Within r2SCAN+rVV10, AuScS2 (R-3m) is found to have a volume of 22.4 Å³/atom.
In the lab, FeO (R-3m) shows a volume of 10.05 Å³/atom (10 K, diffraction). ferrous oxide (P4/nmm, #129) was studied in r2SCAN, where its volume equals 9.6 Å³/atom.
Within r2SCAN, KCdGeF7 (C2, #5) is found to have a volume of 13.8 Å³/atom.
Within rev-vdW-DF2, CaGa2As2 (R-3m, #166) is found to have a volume of 23.1 Å³/atom.
In the lab, FeSe2 (Pnnm) shows a volume of 16.58 Å³/atom (diffraction). Within r2SCAN, orthorhombic iron diselenide is found to have a volume of 16.4 Å³/atom.
As measured, PdSe2 (Pbca) has a volume of 21.20 Å³/atom (diffraction). Within r2SCAN, palladium diselenide (Pnnm, #58) is found to have a volume of 20.8 Å³/atom.
Measurements on AlOCl (Pmmn) find a volume of 16.71 Å³/atom (diffraction). Within r2SCAN+rVV10, aluminium oxychloride (Pmmn, #59) is found to have a volume of 14.7 Å³/atom.
TiBeSi (I41md, #109) was studied in r2SCAN, where its volume equals 12.9 Å³/atom.
CsRh3S6 (P-31m, #162) was studied in r2SCAN, where its volume equals 26.4 Å³/atom.
As measured, ZnGeN2 (Pna21) has a volume of 11.40 Å³/atom (diffraction). orthorhombic ZnGeN2 (Pna21) was studied in r2SCAN, where its volume equals 11.3 Å³/atom.
Within r2SCAN+rVV10, CsScH3 (P63/mmc, #194) is found to have a volume of 20.6 Å³/atom.
Experiment gives Zn2Mo3O8 (P63mc) a volume of 10.94 Å³/atom (diffraction). Within r2SCAN, Zn2Mo3O8 (P63mc, #186) is found to have a volume of 11.0 Å³/atom.
Within r2SCAN+rVV10, NaBaSb (P63/mmc, #194) is found to have a volume of 34.5 Å³/atom.
Within r2SCAN, Y2PtAg (Fm-3m, #225) is found to have a volume of 22.2 Å³/atom.
YGaTe2 (R-3m, #166) was studied in r2SCAN+rVV10, where its volume equals 30.7 Å³/atom.
LiMg2Zr (P-6m2, #187) was studied in r2SCAN, where its volume equals 21.8 Å³/atom.